{"formula": "CoNiSi4", "sg": "R-3m", "case": "(11-20) slab, 5.7 Å thin film", "xc": "DFT-PBE", "E_surf [J/m^2]": 1.57}
{"formula": "Au2O3", "sg": "Fdd2", "case": "(010) slab, 13.0 Å thin film", "xc": "DFT-PBE", "ionization potential (IP) [eV]": 6.55}
{"formula": "BaSrCa8", "sg": "P4/m", "case": "neutral interstitial H (H_{i}), calculated in a cell of 30 atoms", "xc": "DFT-PBEsol", "near-Fermi-level density of states (DOS, window half-width ≈ 0.4 eV) [states/eV per atom]": 1.228}
{"formula": "HgZn2Sn3P6", "sg": "P-4m2", "case": "neutral Sn-site vacancy (VSn) (site 2 of 2), 24-site supercell, all Δμ = 0 relative to the elemental phases", "xc": "MACE-MPA-0 (machine-learned potential)", "formation enthalpy [eV]": 4.11}
{"formula": "Mg3MnO4", "sg": "Pm-3m", "xc": "DFT-PBEsol", "maximum local spin moment [μB]": 4.245}
{"formula": "hexagonal CdTe", "case": "(10-10) slab, 4.0 Å thin film", "xc": "HSE06@PBE", "calculated band gap [eV]": 2.37, "measured": "CdTe (P63mc): band gap 1.47 eV (film, UV-Vis absorption)"}
{"formula": "AlBN2", "sg": "P-4m2", "case": "Pb-for-Al substitution (PbAl), 1/8 substitution", "xc": "DFT-r2SCAN", "total spin magnetic moment of the cell [μB]": 1, "maximum local spin moment [μB]": 0.158}
{"formula": "GeBi2Te4", "sg": "R-3m", "case": "freestanding sheet, 1-layer-thick film", "xc": "DFT-PBE", "calculated minimum vertical band gap [eV]": 1.121, "measured": "bulk GeBi2Te4 (R-3m): band gap 0.18 eV"}
{"formula": "GeSe2", "case": "sheet", "xc": "DFT-PBEsol", "cell parameter a [Å]": 3.570, "out-of-plane distance between the outermost atoms [Å]": 3.005}
{"formula": "Fe7Co5Ni2", "sg": "Cmmm", "xc": "EAM (force field)", "volume per atom [A^3/atom]": 11.4}
{"formula": "cuprite (Cu2O)", "case": "(111) slab, 9.9 Å thin film", "xc": "DFT-HSE06", "calculated minimum vertical band gap [eV]": 1.837, "measured": "bulk Cu2O (cubic, Pn-3m): band gap 2.17 eV (298 K)"}
{"formula": "PbTe", "case": "slab model of the (010) surface, thickness of about 8 Å, with substitution of the outermost Te by S", "xc": "DFT-PBEsol", "E_vac − E_CBM [eV]": 4.30}
{"formula": "half-Heusler ZrPdSn", "case": "(110) slab, 4.5 Å thin film", "xc": "vdW-DF-cx", "E_vac − E_CBM [eV]": 4.01}
{"formula": "CoCuAl", "sg": "P3m1", "case": "(11-20) surface, 5.3 Å film", "xc": "DFT-PBE", "work function φ [eV]": 4.18}
{"formula": "zinc-blende InP", "sg": "F-43m", "xc": "DFT-PBE", "volume per atom [A^3/atom]": 26.5, "measured": "volume 25.27 Å³/atom (diffraction)"}
{"formula": "Bi2Te3", "sg": "R-3m", "case": "freestanding sheet, 1-layer-thick film", "xc": "PBE+D3", "E_vac − E_CBM [eV]": 4.19, "measured": "Bi2Te3 (R-3m): electron affinity 5.2 eV"}